Computed values

PBEsol gives NbSi2C2Sn in P3m1 a ρ of 5.518 g/cm³, a mean nearest-neighbour (NN) spacing of 2.026 Å, a lattice parameter a of 3.148 Å, a unit-cell edge length c of 10.23 Å and an average Nb-site bond length (3 nearest neighbors) of 2.642 Å. PBE+D3(BJ) predicts that VPBr in P-6m2 has a ρ of 5.146 g/cm³, a mean nearest-neighbour (NN) spacing of 2.448 Å, a lattice parameter a of 3.163 Å, a unit-cell edge length c of 12.05 Å and an average V-site bond length (6 nearest neighbors) of 2.448 Å. In experiments on Sb (grey, R-3m), the density is 6.69 g/cm³. PBE+D3(BJ) predicts that Sb in R-3m (started as P21/m) has a ρ of 7.050 g/cm³, a mean nearest-neighbour (NN) spacing of 3.061 Å, a lattice parameter a of 4.321 Å, a unit-cell edge length c of 5.320 Å and a minimum nearest-neighbour distance for Sb of 3.061 Å. PBEsol predicts that In3AlO6 in R-3 (R3 ordering, 12% unlike pairs) has a ρ of 6.628 g/cm³, a mean nearest-neighbour (NN) spacing of 2.034 Å, a lattice parameter a of 5.309 Å and a unit-cell edge length c of 28.78 Å. PBEsol gives Ga3NAs2 in Imm2 a ρ of 5.666 g/cm³, a mean nearest-neighbour (NN) spacing of 2.130 Å, a lattice parameter a of 3.725 Å, a lattice parameter b of 11.25 Å, a unit-cell edge length c of 5.216 Å and an average N-site bond length (4 nearest neighbors) of 2.032 Å. PBEsol gives LaMn2Ge2 in I4/mmm (magnetic moments reversed on every other (100) plane) a ρ of 7.266 g/cm³ and a mean nearest-neighbour (NN) spacing of 2.597 Å. PBE predicts that Zr4CN3 in Pm-3m has a ρ of 7.034 g/cm³, a mean nearest-neighbour (NN) spacing of 2.312 Å, a lattice parameter a of 4.624 Å and an average Zr-site bond length (6 nearest neighbors) of 2.312 Å. rev-vdW-DF2 predicts that Re4STe7 in Cm has a ρ of 9.603 g/cm³, a mean nearest-neighbour (NN) spacing of 2.620 Å, a lattice parameter a of 28.58 Å, a lattice parameter b of 3.316 Å, a unit-cell edge length c of 6.235 Å and a cell angle beta (conventional cell) of 102.2 deg. rev-vdW-DF2 predicts that InB3N4 in P-6m2 has a ρ of 3.480 g/cm³, a mean nearest-neighbour (NN) spacing of 1.702 Å, a lattice parameter a of 2.948 Å, a unit-cell edge length c of 12.89 Å and an average In-site bond length (3 nearest neighbors) of 1.702 Å. r2SCAN gives CSi3 in P3m1 (under 1.5 GPa) a ρ of 2.593 g/cm³, a mean nearest-neighbour (NN) spacing of 2.058 Å and an average C-site bond length (4 nearest neighbors) of 2.036 Å. PBE gives GeSnO4 in P2_1/c a ρ of 6.351 g/cm³, a mean nearest-neighbour (NN) spacing of 1.936 Å, a lattice parameter a of 5.540 Å, a lattice parameter b of 4.694 Å, a unit-cell edge length c of 5.555 Å and a cell angle beta (conventional cell) of 112.5 deg. PBE gives Al3NAs2 in I-4m2 a ρ of 3.728 g/cm³, a mean nearest-neighbour (NN) spacing of 2.232 Å, a lattice parameter a of 3.762 Å, a unit-cell edge length c of 15.41 Å and an average distance from the Al site to its first coordination shell of 2.232 Å. PBEsol predicts that Cd3Se4 in C2/m has a ρ of 6.296 g/cm³, a mean nearest-neighbour (NN) spacing of 2.594 Å, a lattice parameter a of 14.38 Å, a lattice parameter b of 3.976 Å, a unit-cell edge length c of 6.738 Å and a cell angle beta (conventional cell) of 116.6 deg. rev-vdW-DF2 gives BiRuO3 in P4mm a ρ of 9.268 g/cm³, a mean nearest-neighbour (NN) spacing of 2.073 Å, a lattice parameter a of 4.063 Å, a unit-cell edge length c of 3.885 Å and an average Ru-site bond length (5 nearest neighbors) of 2.010 Å. PBEsol gives SrCaSbI in Pmmm a ρ of 4.539 g/cm³, a mean nearest-neighbour (NN) spacing of 3.165 Å, a lattice parameter a of 4.632 Å, a lattice parameter b of 4.697 Å, a unit-cell edge length c of 6.330 Å and an average Sb-site bond length (4 nearest neighbors) of 3.231 Å. r2SCAN predicts that HfNb7N8 in Cmmm has a ρ of 8.994 g/cm³, a mean nearest-neighbour (NN) spacing of 2.181 Å, a lattice parameter a of 6.249 Å, a lattice parameter b of 17.83 Å, a unit-cell edge length c of 3.119 Å and an average Hf-site bond length (6 nearest neighbors) of 2.172 Å. In the lab, Si (α) shows a density of 2.33 g/cm³ (298 K). PBE gives R8 Si in R-3 a ρ of 2.559 g/cm³, a mean nearest-neighbour (NN) spacing of 2.365 Å, a lattice parameter a of 9.447 Å, a unit-cell edge length c of 5.659 Å and a minimum nearest-neighbour distance for Si of 2.360 Å. PBEsol gives PbGeZrTiO6 in Pmm2 a ρ of 6.382 g/cm³, a mean nearest-neighbour (NN) spacing of 1.987 Å, a lattice parameter a of 5.520 Å, a lattice parameter b of 5.562 Å, a unit-cell edge length c of 4.363 Å and an average Ge-site bond length (4 nearest neighbors) of 2.185 Å. PBE predicts that ZrSi4C4Sn in Imm2 has a ρ of 4.621 g/cm³, a mean nearest-neighbour (NN) spacing of 2.059 Å, a lattice parameter a of 3.075 Å, a lattice parameter b of 17.98 Å, a unit-cell edge length c of 4.815 Å and an average Zr-site bond length (2 nearest neighbors) of 2.664 Å. PBEsol predicts that As2GaN3 in P3m1 has a ρ of 4.628 g/cm³, a mean nearest-neighbour (NN) spacing of 1.938 Å, a lattice parameter a of 3.075 Å, a unit-cell edge length c of 22.93 Å and an average As-site bond length (4 nearest neighbors) of 2.274 Å. PBEsol predicts that RhNiCuAl3 in P4mm has a ρ of 6.720 g/cm³, a mean nearest-neighbour (NN) spacing of 2.525 Å, a lattice parameter a of 2.942 Å, a unit-cell edge length c of 8.740 Å and an average Rh-site bond length (14 nearest neighbors) of 2.725 Å. r²SCAN+D3(BJ) predicts that Al2TeSe in P-6m2 has a ρ of 3.861 g/cm³, a mean nearest-neighbour (NN) spacing of 2.543 Å, a lattice parameter a of 3.911 Å, a unit-cell edge length c of 33.83 Å and an average Al-site bond length (4 nearest neighbors) of 2.560 Å. PBE gives PtNiSn2 in P-3m1 a ρ of 10.62 g/cm³, a mean nearest-neighbour (NN) spacing of 2.654 Å, a lattice parameter a of 4.097 Å, a unit-cell edge length c of 5.287 Å and an average Ni-site bond length (8 nearest neighbors) of 2.659 Å. r2SCAN predicts that InAl2BSb4 in P3m1 has a ρ of 4.927 g/cm³, a mean nearest-neighbour (NN) spacing of 2.563 Å, a lattice parameter a of 4.262 Å, a unit-cell edge length c of 14.28 Å and an average distance from the Sb site to its first coordination shell of 2.622 Å. PBEsol gives MgCdSe2 in Aem2 a ρ of 4.506 g/cm³, a mean nearest-neighbour (NN) spacing of 2.585 Å, a lattice parameter a of 8.488 Å, a lattice parameter b of 8.503 Å and a unit-cell edge length c of 12.04 Å. Experiment gives TlLuS2 (R-3m) a = 3.98, c = 22.59 Å (alpha-NaFeO2 type). PBEsol predicts that TlLuS2 in R-3m has a ρ of 7.680 g/cm³, a mean nearest-neighbour (NN) spacing of 2.791 Å, a lattice parameter a of 3.871 Å, a unit-cell edge length c of 22.17 Å and an average Lu-site bond length (6 nearest neighbors) of 2.667 Å. PBE predicts that Zn3WS6 in Fm-3m has a ρ of 4.440 g/cm³, a mean nearest-neighbour (NN) spacing of 2.551 Å, a lattice parameter a of 9.496 Å and an average distance from the Zn site to its first coordination shell of 3.167 Å. PBEsol predicts that La2PtO4 in I4/mmm has a ρ of 8.610 g/cm³, a mean nearest-neighbour (NN) spacing of 2.076 Å, a lattice parameter a of 3.904 Å, a unit-cell edge length c of 13.59 Å and an average Pt-site bond length (4 nearest neighbors) of 1.952 Å. Measurements on SrCu5 (P6/mmm) find a = 5.261, c = 4.058 Å (diffraction). PBEsol predicts that CaCu5-type SrCu5 has a ρ of 7.290 g/cm³, a mean nearest-neighbour (NN) spacing of 2.570 Å, a lattice parameter a of 5.181 Å, a unit-cell edge length c of 3.972 Å and an average Sr-site bond length (18 nearest neighbors) of 3.173 Å. Measurements on Ni2Ge (P63/mmc) find a = 3.95, c = 5.04 Å (NiAs type, composition may deviate from nominal). PBEsol predicts that Ni2Ge in P63/mmc has a ρ of 9.201 g/cm³, a mean nearest-neighbour (NN) spacing of 2.365 Å, a lattice parameter a of 3.974 Å, a unit-cell edge length c of 5.014 Å and an average distance from the Ni site to its first coordination shell of 2.559 Å. PBEsol gives Ti2SiO in Cmmm a ρ of 4.293 g/cm³, a mean nearest-neighbour (NN) spacing of 2.138 Å, a lattice parameter a of 5.355 Å, a lattice parameter b of 7.281 Å, a unit-cell edge length c of 2.774 Å and an average Si-site bond length (8 nearest neighbors) of 2.679 Å. In experiments on LaRu4P12 (Im-3), a = 8.056 Å. LDA predicts that filled skutterudite LaRu4P12 has a ρ of 5.957 g/cm³, a mean nearest-neighbour (NN) spacing of 2.338 Å, a lattice parameter a of 7.990 Å and an average La-site bond length (20 nearest neighbors) of 3.233 Å.